Calculated properties

* BeS4Zn3 in I-42m: vdW-DF3-opt1 calculated smallest direct gap 2.550 eV
* AlGaI8Li2 in C2, +1.5% uniaxial strain along [001]: LAK calculated smallest direct gap 3.339 eV
* Cd5Mg2STe6 in R3m, +1.2% biaxial strain in the (0001) plane: HSE06 hybrid DFT calculated smallest direct gap 1.312 eV, energy relative to the unstrained cell 2.141 meV/atom, mean in-plane stress, positive in tension 0.849 GPa
* 3R-molybdenum diselenide: DD-RSH-CAM calculated smallest direct gap 1.873 eV; vs observed: MoSe2 (P63/mmc): smallest direct gap 1.42 eV (bulk)
* ordered Mg0.5Zn0.5O in P4/mmm: HSE06 hybrid DFT calculated smallest direct gap 4.673 eV; vs observed: Mg0.5Zn0.5O (alloy, P63mc): band gap 4.5 eV (film)
* LiNaSe in P4_2/mmc: r2SCAN meta-GGA calculated smallest direct gap 3.204 eV
* ordered Cd0.75Zn0.25Se in R3m, at 2 GPa: HSE06 hybrid DFT calculated smallest direct gap 1.636 eV
* zinc silicon nitride in R-3m, +1% uniaxial strain along [11-20]: HSE06 hybrid DFT calculated smallest direct gap 4.196 eV
* SrV2O6 in C2/m, +2.4% biaxial strain in the (010) plane: WC calculated smallest direct gap 2.844 eV
* Cd2SiTe4 in I-42m: DD-r2SCANH calculated smallest direct gap 2.712 eV
* CaMgTe2 in R-3m, -3.6% biaxial strain in the (0001) plane, other dimensions held: GLLB-SC calculated smallest direct gap 3.872 eV
* AlN4Sc2Y in R-3m, at 6 GPa: HSE06 hybrid DFT calculated smallest direct gap 2.299 eV
* S in P3221, +3.6% shear strain between [1-100] and [11-20]: PBEsol0 calculated smallest direct gap 4.148 eV
* BaMgLa2O5 in Immm: GGA-PBEsol calculated smallest direct gap 2.850 eV
* ordered Sc0.75In0.25N in Pmmm, -1.2% biaxial strain in the (010) plane: HSE12 calculated smallest direct gap 2.200 eV
* HfSe6Sn2 in C2/m: HSE06+D3(BJ) calculated smallest direct gap 1.134 eV